First-principles data

r²SCAN predicts that Cr2NbO6 (Aea2) has a highest spin moment of any atom of 2.590 Bohr magnetons.
r²SCAN gives Cr4Pb2O9F2 (C2/m) a highest spin moment of any atom of 2.340 Bohr magnetons.
r²SCAN predicts that Bi8NiFe3O16 (C2) has a highest spin moment of any atom of 3.670 Bohr magnetons.
GGA-PBE gives HgMnSe2 (Cm) a highest spin moment of any atom of 4.103 Bohr magnetons.
PBE+U predicts that Li2V4O11 (C2/m) has a highest spin moment of any atom of 0.000 Bohr magnetons.
r²SCAN predicts that SnCe2S5 (Pbam) has a highest spin moment of any atom of 0.828 Bohr magnetons. In the lab, it shows an ordered moment of 1.15 μB (for Ce, in the basal plane, 1.8 K, SQUID magnetometry).
GGA-PBEsol gives MnFeBr6 (R3) (+3.6% biaxial strain in the (0001) plane) a highest spin moment of any atom of 3.576 Bohr magnetons.
r²SCAN predicts that FeTlF4 (C2/c) has a highest spin moment of any atom of 4.250 Bohr magnetons.